{"formula": "InAgZn", "sg": "P-6m2", "xc": "vdW-DF3-opt2", "density of states within about 0.2 eV of the Fermi level [states/eV per atom]": 0.293, "mean Fermi velocity [10⁵ m/s]": 11.11}
{"formula": "Sc4AsSe3", "sg": "Cmmm", "xc": "vdW-DF2", "elastic Debye temperature [K]": 349.6}
{"formula": "AgCu5", "sg": "Pmmm", "xc": "HSEsol", "density of states within about 0.2 eV of the Fermi level [states/eV per atom]": 0.221}
{"formula": "Ge2LaMgPt", "sg": "I-4m2", "xc": "WC", "density of states within about 0.2 eV of the Fermi level [states/eV per atom]": 0.253}
{"formula": "BaCu2Mg2", "sg": "I4/mmm", "case": "+1.5% [001] uniaxial strain, lateral dimensions fixed", "xc": "SG4", "lowest optical phonon at the zone centre (negative if imaginary) [cm⁻¹]": 96.20}
{"formula": "CsCl-type FeSi", "xc": "DFT (PBEsol)", "remark": "without LO-TO splitting", "top optical phonon [cm⁻¹]": 331, "experimental value": "FeSi (cubic B20, P213): highest zone-centre phonon = 436 cm⁻¹ (Raman scattering)"}
{"formula": "MgPd5Se", "sg": "P4/mmm", "xc": "DFT (PBEsol)", "elastic constant C33 [GPa]": 201.4, "elastic constant C44 [GPa]": 67.81, "Poisson's ratio (Hill average)": 0.335, "longitudinal speed of sound in a polycrystal [km/s]": 4.854, "transverse speed of sound in a polycrystal [km/s]": 2.418, "elastic Debye temperature [K]": 323.3}
{"formula": "As2CdZn2", "sg": "R-3m", "xc": "DFT-LDA", "volume [Å³ per atom]": 18.7}
{"formula": "ZnSiN2", "sg": "I-42d", "case": "+3% biaxial strain in the (110) plane", "xc": "DFT-LDA", "volume [Å³ per atom]": 10.4}
{"formula": "stannite Cu2HgSiTe4", "sg": "I-42m", "case": "+1.6% [100] uniaxial strain, lateral dimensions fixed", "xc": "GW (G0W0@r2SCAN)", "calculated band gap [eV]": 0.44}
{"formula": "Au5F8La", "sg": "I-4m2", "xc": "DFT (PBEsol)", "remark": "doubtful", "mean electronic relative permittivity": 5.484, "long-wavelength refractive index (mean over directions)": 2.342}
{"formula": "CaCd2ZnS4", "sg": "R3m", "case": "on the lattice of CaCd2ZnSe4", "xc": "PET-MAD-S 1.6 (machine-learned potential)", "lowest optical phonon at the zone centre (negative if imaginary) [cm⁻¹]": 32.64}
{"formula": "CePdBi", "sg": "P63/mmc", "case": "on the lattice of CePdSb", "xc": "HISS", "density of states within about 0.2 eV of the Fermi level [states/eV per atom]": 0.207, "spin polarisation near the Fermi level [%]": 62.23, "largest spin moment on one atom [μB]": 1.015}
{"formula": "Br6InRbSn", "sg": "P312", "xc": "PET-MAD-S 1.6 (machine-learned potential)", "energy of formation [eV per atom]": -1.29}
{"formula": "Ga3In3N8Y2", "sg": "P3m1", "xc": "HSE06 hybrid DFT", "calculated band gap [eV]": 1.58}
{"formula": "ordered Cd0.5Zn0.5Te", "sg": "P-4m2", "xc": "MACE-MPA-0 (machine-learned potential)", "volume [Å³ per atom]": 33.2}